MgCo6P4 [P-6m2] by r²SCAN → cell volume per atom 11.1 A^3/atom; vs measured: volume = 11.62 Å³/atom (diffraction)
LiCa2GaO4 [#123] by PW91 → cell volume per atom 12.4 A^3/atom
1T-NiTe2 [P-3m1], -1% uniaxial strain along [0001] by LDA → cell volume per atom 21.3 A^3/atom; vs measured: unstrained NiTe2 (P-3m1): volume = 22.94 Å³/atom (diffraction)
TaVSe5 [#107], under 3 GPa pressure by GGA-PBE → cell volume per atom 35.0 A^3/atom
rhombohedral BiFeO3, under 3 GPa pressure by GGA-PBEsol → theoretical band-gap energy 1.10 eV
WMo2N3 [#187] by r²SCAN → mean density of states in a window of roughly ±0.4 eV centred on E_F 0.434 states/eV per atom
InS [#12], +1% equibiaxial strain in (001), other strain components zero by r²SCAN+rVV10 → electron band mass 0.32 m_e; vs measured: unstrained InS (orthorhombic, Pnnm): electron mass = 0.4 m_e
3R-TaS2 [#160], under 2 GPa pressure by rev-vdW-DF2 → mean density of states in a window of roughly ±0.2 eV centred on E_F 0.769 states/eV per atom, avg. Fermi velocity v_F 2.710 10⁵ m/s
Li2TiWO6 [#25] by CHGNet 0.3.0 (machine-learned potential) → wavenumber of the lowest-lying optical phonon at the Brillouin zone centre (negative if imaginary) 59.64 cm⁻¹
TiNi3 [Pm-3m], on the lattice of FeNi3 by SevenNet-0 (machine-learned potential) → Hill shear modulus 75.35 GPa, Young's modulus E in the Hill approximation 205.6 GPa, single-crystal elastic constant C11 327.6 GPa, single-crystal elastic constant C12 214.5 GPa, single-crystal elastic constant C44 91.31 GPa, Poisson's ratio (Hill) 0.364
InTe [#225], -1.2% (001) biaxial strain by PBE+D3(BJ) → mean density of states in a window of roughly ±0.2 eV centred on E_F 0.450 states/eV per atom, avg. Fermi velocity v_F 10.04 10⁵ m/s, strain energy 3.099 meV/atom, mean biaxial stress (tension positive) -1.249 GPa
ordered Hf0.5Zr0.5SiO4 [#6], lattice parameters set to HfZrTi2O8 values by r²SCAN → electron band mass 1.34 m_e